Computed values

Crystal  Space group  Case  Method  Remark  Result  measured
Ti-Rh compound TiRh5  Cmmm, No. 65  (100) facet, 3.8 Å thick  PBEsol  -  density of states within about 0.2 eV of the Fermi energy 1.758 states/eV per atom  -
scandium molybdenum boride ScMoB2  Amm2, No. 38  neutral vacancy on the B sublattice (V_B) (8-fold site), 28-atom host supercell, chemical potentials taken from the elemental phases  r2SCAN  -  formation energy E_f 2.66 eV  -
iridium zinc boride Ir2Zn2B  P4/mbm, No. 127  (100) facet, 8.5 Å thick  HSE06  -  work function φ 4.18 eV  -
6R-TaS2  -  Cd dopant on a Ta site (Cd_Ta) (site 2 of 2), on 1 of 8 sublattice sites  PET-OMAD-S (machine-learned potential)  doubtful: it includes the strain energy of another functional's geometry  energy of substitution 3.94 eV  -
TaNbNi  Fddd  (100) surface, 5.0 Å film  SG4  -  work function φ 4.20 eV  -
tantalum tungsten titanium carbide Ta3WTi2C6  P-1, No. 2  neutral vacancy on the Ti sublattice (V_Ti), 24-atom host supercell, chemical potentials taken from the elemental phases  r2SCAN+SOC  doubtful: it includes the strain energy of another functional's geometry  formation energy E_f 5.70 eV  -
In2Si2O7  Fd-3m  Mo substituting for Si, 1 in 8  DD-r2SCANH  -  computed widest gap in the density of states around EF 2.874 eV; computed occupied-unoccupied gap 2.874 eV; net spin magnetic moment per cell 2 μB; largest local magnetic moment (spin contribution) 1.698 μB  -
Pt-Ni compound Pt5Ni  -  (010)-oriented film, about 12 Å thick, with copper in place of the outermost platinum  vdW-DF2  -  magnetic moment per atom 0.17 Bohr magnetons per atom  -
kermesite (Sb2OS2)  P-1  -  HSE06+D3(BJ)  doubtful: it includes the strain energy of another functional's geometry  enthalpy of formation -0.70 eV atom⁻¹  -
Y-Pt compound Y2Pt  Pnma, No. 62  (001) facet, 4.4 Å thick  r2SCAN+D3(BJ)-ATM  -  density of states within about 0.4 eV of the Fermi energy 0.733 states/eV per atom  -
ordered W0.875Mo0.125  R-3m, No. 166  neutral Mo on the W site (Mo_W) (site 1 of 3), 32-atom simulation cell  r2SCAN  -  mean outward displacement of first-shell atoms from the defect site -0.002 Å; largest displacement magnitude among host-lattice atoms 0.002 Å  -
Ru-Be-Sn compound Ru4BeSn7  Cm, No. 8  middle pair  WC  doubtful: it includes the strain energy of another functional's geometry  pairwise interaction energy ΔE_int (positive = repulsive) -0.289 eV  -
CoNi2Al2  -  (001) film, about 7 Å thick (on the ordered crystal's own axes), with Ag for the outermost Ni  PBEsol  -  work function φ 4.42 eV  -
kesterite Cu2ZnSnSe4  -  Mn dopant on a Sn site (Mn_Sn), on 1 of 4 sublattice sites  r2SCAN  doubtful: the moment doesn't fit the electron count, so bands are partly filled on this k-mesh  computed widest gap in the density of states around EF 0.265 eV; computed occupied-unoccupied gap 0.000 eV  undoped Cu2ZnSnSe4 (tetragonal (kesterite or stannite), I-4): band gap = 0.95 eV (300 K, spectroscopic ellipsometry)
HgIn2PbI2Cl2  Cm  -  r2SCAN  -  average distance from Cl to its 2 nearest neighbors 2.906 Å; average distance from I to its 2 nearest neighbors 3.264 Å  -
Pt-Ni-Cu compound Pt2NiCu3  I41/amd, No. 141  -  r2SCAN  -  density of states within about 0.4 eV of the Fermi energy 0.846 states/eV per atom  -